First-principles data

According to LDA, monoclinic LuYO3 [P21/m, monoclinic] has a mean atomic volume of 15 Å³ per atom.
According to r2SCAN, Zn2SSe [P-4m2] (remark: without LO-TO splitting) has a highest-frequency Γ mode without LO–TO splitting of 319 cm⁻¹.
According to PET-MAD-S 1.6 (machine-learned potential), trigonal Ca3Cd2 [P-3m1, trigonal] has an arithmetic mean of the Voigt and Reuss shear moduli of 16.38 GPa, a Young's modulus (Voigt–Reuss–Hill average) of 40.99 GPa, an elastic stiffness constant C11 of 46.91 GPa, an elastic stiffness constant C12 of 18.84 GPa, an elastic stiffness constant C13 of 15.12 GPa and an elastic stiffness constant C33 of 55.46 GPa.
At the PBEsol level, tetragonal NaBaP [P4/nmm, tetragonal] shows a θ_D from the mean sound velocity of 249.9 K.
At the MACE-MPA-0 (machine-learned potential) level, Mn2OsSi [Pmmm] (+2.4% biaxial strain in the (100) plane) shows a mean atomic volume of 12 Å³ per atom.
According to HSE06, SrHSCl [P63mc] has a theoretical VBM–CBM gap of 5.2 eV.
According to MACE-MPA-0 (machine-learned potential), rhombohedral V3N2 [R-3c, rhombohedral] has a lowest optical phonon frequency at Γ (imaginary shown as negative) of 147.2 cm⁻¹.
At the r2SCAN level, tetragonal ZrTiSi [I4/mmm, tetragonal] shows a DOS near E_F (about ±0.2 eV) of 0.904 states/eV per atom, a Drude plasma energy ħω_p averaged over directions of 3.971 eV, an in-plane Drude plasma frequency of 4.023 eV, a Drude ħω_p (c-axis component) of 3.865 eV, a ⟨ρλ⟩ (orientational average) of 10.95 10⁻¹⁶ Ω m² and a resistivity–mean free path product in the basal plane of 10.68 10⁻¹⁶ Ω m².
At the revTPSS level, tetragonal LaMg6Al2 [P4/mmm, tetragonal] shows a mean atomic volume of 23 Å³ per atom.
At the PBEsol level, Cd3HgTe4 [Amm2] shows a ρ of 6.004 g/cm3, a nearest-neighbor distance averaged over all atoms of 2.791 angstrom, an a-axis length of 4.612 angstrom, a lattice parameter b of 11.19 angstrom, a unit cell dimension c of 11.23 angstrom and an avg. distance from Cd to its 4 NNs of 2.820 angstrom.
At the r2SCAN level, rhombohedral TiVMo2O6 [R3, rhombohedral] (+2.4% isotropic strain within the (0001) plane) (remark: doubtful: the cells may be in different spin or electronic states, so their differences needn't come from the stated change) shows a mean atomic volume of 11 Å³ per atom.
According to HSE06, monoclinic CuHg2ScTe4 [Cm, monoclinic] has a mean atomic volume of 33 Å³ per atom.
At the LDA level, trigonal In4NAs3 [P3m1, trigonal] (under 3 GPa pressure) shows a DOS near E_F (about ±0.2 eV) of 0.101 states/eV per atom.
According to rVV10, rhombohedral Zr2TiTe6 [R-3, rhombohedral] has a mean atomic volume of 30 Å³ per atom.
According to PBEsol, trigonal CaZnTe2 [P-31m, trigonal] has a mean atomic volume of 27 Å³ per atom.
According to revTPSS, gamma′-trinickel aluminide [Pm-3m, cubic] (-1% uniaxial deformation along [001]) has a theoretical VBM–CBM gap of 0.0 eV. Experimentally, unstrained Ni3Al (Cu3Au type, Pm-3m) has a band gap of 0 eV (a metal, no gap).
At the r2SCAN+SOC level, MnP-type PtGe [Pnma] (-1.5% biaxial strain in the (100) plane) shows a mean atomic volume of 16 Å³ per atom. In experiments on unstrained PtGe (Pnma), the volume is 16.08 Å³/atom (diffraction).
At the r2SCAN level, CuPt-ordered GaAs0.5Sb0.5 (+1.5% isotropic strain within the (0001) plane) shows a (0001) out-of-plane strain of -0.636 %.
According to PBEsol, monoclinic Rb2InScS4 [P2/m, monoclinic] has an arithmetic mean of the Voigt and Reuss shear moduli of 26.63 GPa, a Young's modulus (Voigt–Reuss–Hill average) of 67.72 GPa, a ν_VRH of 0.272, an isotropic aggregate V_P of 4.650 km s⁻¹ and a transverse wave speed c_T in a polycrystalline solid of 2.603 km s⁻¹.
At the rev-vdW-DF2 level, monoclinic CuAgAl10 [C2/m, monoclinic] (remark: doubtful: it includes the strain energy of another functional's geometry) shows a ΔE_mix vs. P-3m1 AgAl5 and P-3m1 CuAl5 of 7.880 meV/atom.
At the optB86b-vdW level, trigonal Ti4Si2CN [P-3m1, trigonal] shows a formation enthalpy of -1.1 eV per atom.
According to PET-OMat-S (machine-learned potential), CdZn2Te3 [C2221] has an arithmetic mean of the Voigt and Reuss shear moduli of 18.45 GPa, a Young's modulus (Voigt–Reuss–Hill average) of 47.90 GPa, a ν_VRH of 0.298, an isotropic aggregate V_P of 3.423 km s⁻¹, a transverse wave speed c_T in a polycrystalline solid of 1.837 km s⁻¹ and a θ_D from the mean sound velocity of 193.0 K.
At the PBEsol level, tetragonal Mg3Pt2Au [P4/mmm, tetragonal] shows a mean atomic volume of 16 Å³ per atom.
According to PBEsol, orthorhombic MgInZn2 [Cmmm, orthorhombic] has a lowest optical phonon frequency at Γ (imaginary shown as negative) of -34.21 cm⁻¹.
At the PBEsol level, trigonal InGa4AlP6 [P3m1, trigonal] shows a theoretical VBM–CBM gap of 0.9 eV.
According to MACE-MPA-0 (machine-learned potential), orthorhombic Ti3Zn2Al [Cmmm, orthorhombic] has a formation enthalpy of -0.3 eV per atom.
According to r2SCAN+D3(BJ), triclinic HfZrTiTeSe5 [P1, triclinic] has a mean atomic volume of 25 Å³ per atom.
According to DD-RSH-CAM, tetragonal Na2InAlSe4 [I-4, tetragonal] has a theoretical E_g^dir of 3.709 eV.
According to PBEsol+SOC, orthorhombic Ca2ThTe2S2 [Cmmm, orthorhombic] (remark: doubtful: it includes the strain energy of another functional's geometry) has a ΔE_mix vs. Cmmm Ca2ThTe4 and Cmmm Ca2ThS4 of 37.14 meV/atom.
At the rVV10 level, trigonal Mg2Al2Se3Te2 [P-3m1, trigonal] shows a theoretical VBM–CBM gap of 1.6 eV.
At the HSE06+D3(BJ) level, AsTe2 [C2/m] shows a theoretical E_g^dir of 0.395 eV.
According to PBEsol, orthorhombic V2HfWS8 [Pmm2, orthorhombic] (constrained to the V2TiWS8 lattice) has a DOS near E_F (about ±0.4 eV) of 0.468 states/eV per atom, a spin polarisation in the vicinity of the Fermi level of 14.55 % and a highest spin moment of any atom of 1.028 Bohr magnetons.